DFT results

Task: estimate the r²SCAN result for NaFe4Al8 (I4/mmm).
Answer: max. atomic moment 2.11 μB, magnetisation μ0M 0.48 T, Fermi-level spin polarization magnitude 21 % and energetic preference for ferromagnetism over the lowest-lying alternative ordering 24 meV per magnetic atom

Task: estimate the GGA-PBE result for Fe2CuAl (I4/mmm).
Answer: net magnetization 1.15 μB/atom
Measurements on Fe2CuAl (F-43m) find a saturation moment per atom of 0.825 μB (polycrystal, 5 K, SQUID magnetometry at 5 T).

Q: What does r2SCANh give for Pb2(SeO3)(SeO4) (P21/m, #11)?
A: The formation energy from the elements is -1.03 eV atom⁻¹.

Task: estimate the r²SCAN result for CoFeSe4 (P21/c, #14).
Answer: max. atomic moment 1.18 μB, magnetisation μ0M 0.12 T, Fermi-level spin polarization magnitude 96 % and energetic preference for ferromagnetism over the lowest-lying alternative ordering 23 meV per magnetic atom

Task: estimate the r2SCAN+D4 result for BOF (boron oxyfluoride) (Pbca, #61).
Answer: ρ 2.75 g cm⁻³ and decomposition energy (negative if stable) -15 meV atom⁻¹

Task: estimate the r2SCAN+U result for TiVCl6 (R3, #146).
Answer: volume per atom 23.3 Å³/atom

Task: estimate the GGA-PBE result for LaRh2Si2 (I4/mmm, #139).
Answer: volume per atom 17.7 Å³/atom

Task: estimate the r²SCAN result for KInTe2 (I4/mcm, #140).
Answer: volume per atom 41.7 Å³/atom

Task: estimate the r²SCAN result for HoGaO3 (Cmcm, #63).
Answer: formation energy from the elements -2.95 eV atom⁻¹

Q: What does spin-polarised G0W0@r2SCAN give for galaxite (manganese aluminate) (start: r²SCAN)?
A: The lowest empty d level relative to the conduction band minimum (G0W0 on top of r²SCAN) is 1.63 eV.

Q: What does r2SCAN+rVV10 give for Ca3U2O9 (C2/c, #15)?
A: The formation energy from the elements is -3.27 eV atom⁻¹.

Q: What does HSE06+D3 give for Nb3TeI7 (P3m1)?
A: The formation energy from the elements is -0.64 eV atom⁻¹.